RuO2 (space group P42/mnm), +1% biaxial strain in the (110) plane | MS-B86bl | average volume per atom 11 A^3/atom; vs measured: unstrained RuO2 (P42/mnm): volume 10.45 Å³/atom (diffraction)